Computed values

## WFeSn (space group F-43m)
r2SCAN meta-GGA results
ΔE_f: 0.33 eV/atom

## Sr3Pb5TeBr14 (space group #44)
HSE06+D3 results
ΔE_f: -1.46 eV/atom

## ErCo3Si2 (space group #74)
r2SCAN meta-GGA results
ΔE_f: -0.63 eV/atom

## RbBF4 (space group #63)
r2SCAN+rVV10 results
ΔE_f: -3.25 eV/atom
observed: RbBF4 (Pnma): formation enthalpy -1880 kJ/mol

## Zr2Ga (space group #194)
r2SCAN meta-GGA results
ΔE_f: -0.49 eV/atom
observed: Zr2Ga (I4/mcm): formation enthalpy -160.2 kJ/mol (powder, high-temperature direct synthesis calorimetry)

## MgAl2SiO6 (space group #146)
r2SCAN meta-GGA results
ΔE_f: -3.08 eV/atom

## Na2MgTiS4 (space group #82)
r2SCAN meta-GGA results
ΔE_f: -1.49 eV/atom

## CsInBr2 (space group #123)
vdW-DF-cx results
ΔE_f: -1.22 eV/atom